Computed values

GGA-PBEsol predicts that HfZr4V2N7 [Cm] (+1% biaxial strain in the (001) plane) has an electronic density of states near the Fermi level (within about 0.4 eV) of 0.432 states/eV per atom, an E(ε) − E(0) of 3.618 meV per atom and a half-trace of the in-plane stress tensor (compression negative) of 5.343 GPa.

DFT-LDA gives FePO4 [Cmcm] (spins ferromagnetic) an electronic density of states near the Fermi level (within about 0.4 eV) of 0.361 states/eV per atom, a spin polarization near E_F of -11.26 % and a largest single-site spin moment (m_max) of 3.676 μB. In the lab, FePO4 (Pnma) shows an ordered moment of 4.15 μB (for Fe, at 2 K, by neutron diffraction, on a powder).

r²SCAN+D3(BJ)-ATM predicts that Al4B4N4As3P [P-6m2] (+4.5% biaxial strain in the (0001) plane, other dimensions held) (remark: without LO-TO splitting) has a highest phonon wavenumber at q = 0 (without LO–TO splitting) of 858 1/cm.

GGA-PBE gives Mo3Co [P4/mmm] an electronic density of states near the Fermi level (within about 0.2 eV) of 1.117 states/eV per atom, a mean magnitude of the group velocity on the Fermi surface of 3.492 10⁵ m/s, a spin polarization near E_F of -9.98 % and a largest single-site spin moment (m_max) of 1.512 μB.

r²SCAN predicts that BaO2 [Pnma] (at 3 GPa) has a cell volume per atom of 16.0 Å3/atom. Experimentally, BaO2 (I4/mmm) at ambient pressure has a volume of 16.33 Å³/atom (diffraction).

LAK predicts that CuAu-ordered InGaSb2 [P-4m2] has a cell volume per atom of 34.1 Å3/atom.

PBE+U predicts that NaCu2NiF7 [C2/c] has a magnetic moment per atom of 0.00 μB/atom.

GGA-PBEsol predicts that HgZnSSe [P3m1, No. 156] (+0.5% biaxial strain in the (11-20) plane) has an E(ε) − E(0) of 0.298 meV per atom and a half-trace of the in-plane stress tensor (compression negative) of 0.466 GPa.

GGA-PBEsol predicts that AlBNSb [R3m, No. 160] has an electronic density of states near the Fermi level (within about 0.2 eV) of 0.152 states/eV per atom and a mean magnitude of the group velocity on the Fermi surface of 5.496 10⁵ m/s.

GGA-PBE gives Ba2TiRuO6 [P4/mmm, No. 123] an electronic density of states near the Fermi level (within about 0.2 eV) of 0.376 states/eV per atom.

GGA-PBEsol predicts that TaNbP2 [Pmm2] (-0.5% uniaxial strain along [100]) has a largest P–ligand distance in the first coordination shell of 2.523 Å and a mean lateral strain ε_lat of 0.133 %.

PET-OMat-S (machine-learned potential) gives AgAu [R-3m, No. 166] a formation energy of -0.05 eV per atom. When Ag0.5Au0.5 (alloy, Fm-3m) is measured, the formation enthalpy is -0.0412 eV/atom (solid solution).

GGA-PBE gives Mo [Im-3m, No. 229] an electronic density of states near the Fermi level (within about 0.2 eV) of 0.629 states/eV per atom, a mean magnitude of the group velocity on the Fermi surface of 7.770 10⁵ m/s, an intraband plasma frequency ω_p (isotropic average) of 8.557 eV and a ρ × λ (directional average) of 6.050 10⁻¹⁶ Ω m². Experimentally, it has a plasma energy of 7.46 eV (Drude fit by eye to infrared optical constants). Experimentally, Mo (Im-3m) has a product of resistivity and mean free path of 7.7 10⁻¹⁶ Ω m² (film, 295 K, by Fuchs' model, Fuchs-Sondheimer fit of resistivity against thickness).

r²SCAN gives a sheet of SnO an average electron effective mass of 0.55 m0.

r²SCAN predicts that In2TeS [Fmmm, No. 69] has a computed E_g^dir of 0.203 eV.

PET-MAD-S 1.6 (machine-learned potential) gives Cd3Zn2O5 [R-3m] (+1% uniaxial strain along [0001]) an E(ε) − E(0) of 0.669 meV per atom and a uniaxial stress (tension positive) of 1.846 GPa.